DFT results

According to LDA, ZnCd2Se2Te (P3m1, no. 156) has an electron effective mass of 0.05 m_e. According to r²SCAN, In2BNP2 (Cm, no. 8) (remark: doubtful: the gap is so narrow that the bands may be crossed or inverted) has a calculated band gap of 0.0 eV. According to rev-vdW-DF2, Mo4SeTe7 (Pm) has a hole mass (harmonic mean over directions) of 2.035 m_e. At the LDA level, Zn4CdMgTe6 (P3m1, no. 156) shows a formation energy of -0.3 eV/atom. At the GGA-PBEsol level, Pt5Fe (C2/m, no. 12) (-1% biaxial strain in the (100) plane) shows a longest distance from Fe to its first shell of neighbours of 2.720 Å and a strain normal to the (100) plane of 1.240 %. At the LDA level, Sn2AuNi9 (P4/mmm, no. 123) shows a density of states within about 0.4 eV of the Fermi level of 1.316 states/eV per atom. At the r²SCAN level, SnCuSb2 (I-42d, no. 122) (+0.75% biaxial strain in the (001) plane) shows a lattice constant a of 6.240 Å, a lattice constant c of 12.19 Å, a density of 5.960 g/cm³, a mean distance to the nearest neighbour of 2.610 Å, a shortest distance from Sb to its first shell of neighbours of 2.530 Å and a longest distance from Sb to its first shell of neighbours of 2.530 Å. According to PET-MAD-S 1.6 (machine-learned potential), HfZrSiP (P-6m2) has an elastic constant C44 of 121.7 GPa, a Poisson's ratio (Hill average) of 0.267, a longitudinal speed of sound in a polycrystal of 5.574 km/s, a transverse speed of sound in a polycrystal of 3.145 km/s and an elastic Debye temperature of 390.6 K. At the SevenNet-l3i5 (machine-learned potential) level, Ni5Pt4 (I4/mmm, no. 139) (-0.8% biaxial strain in the (001) plane) shows a volume of 13 Å³/atom. At the r²SCAN level, AlCsSe2 (C2/c, no. 15) shows a formation energy of -1.4 eV/atom. According to WC, Ga5Hf3 (Pmmm, no. 47) has a density of states within about 0.2 eV of the Fermi level of 0.476 states/eV per atom. At the HSE level, Mo2CrTiN4 (P-3m1) shows a bulk modulus of 335 GPa. According to rev-vdW-DF2, TaVCS2 (P3m1, no. 156) has a calculated band gap of 0.0 eV. At the WC level, PtFe4 (I4/m, no. 87) shows a density of states within about 0.2 eV of the Fermi level of 0.784 states/eV per atom, a spin polarisation near the Fermi level of -26.47 % and a largest spin moment on one atom of 2.595 μB. At the TM level, Bi5GeS5 (C2/m) (remark: doubtful: it includes the strain energy of another functional's geometry) shows a formation energy of -0.2 eV/atom. At the PET-MAD-S 1.6 (machine-learned potential) level, TiWCSi (R3m, no. 160) (remark: without LO-TO splitting) shows a highest zone-center phonon of 654 cm-1. According to PET-OMat-S (machine-learned potential), FeMn (Pm-3m, no. 221) has a volume of 11 Å³/atom. According to GGA-PBEsol, rock-salt CoO (Fm-3m) (+0.8% biaxial strain in the (110) plane) (remark: not the ground state) has a magnetic moment of 1.3 μB/atom. At the r2SCAN+D3(BJ) level, CuN2 (R-3m) (on the lattice of CuO2) shows a lowest optical phonon at the zone centre (negative if imaginary) of 418.7 cm⁻¹. At the r²SCAN level, BiBaN3 (Pm-3m, no. 221) (on the lattice of BaBiO3) shows a mean distance to the nearest neighbour of 2.366 Å and a mean distance from the N site to its 2 nearest neighbours of 2.185 Å. At the EAM (force field) level, Cu7W6 (R-3m, no. 166) shows an elastic constant C44 of 66.55 GPa, a Poisson's ratio (Hill average) of 0.322, a longitudinal speed of sound in a polycrystal of 4.754 km/s, a transverse speed of sound in a polycrystal of 2.434 km/s and an elastic Debye temperature of 338.3 K. At the PET-OMAD-S (machine-learned potential) level, BiSc3Te2 (Immm, no. 71) shows a lowest optical phonon at the zone centre (negative if imaginary) of 52.00 cm⁻¹. At the PET-OMat-S+D3(BJ) (machine-learned potential) level, AuAgRb2Cs2P2 (C2, no. 5) shows a volume of 32 Å³/atom. At the rev-vdW-DF2 level, beta-TeO2 (-1.6% uniaxial strain along [001]) shows a volume of 15 Å³/atom. Measurements on unstrained TeO2 (Pbca) find a volume of 15.36 Å³/atom (diffraction).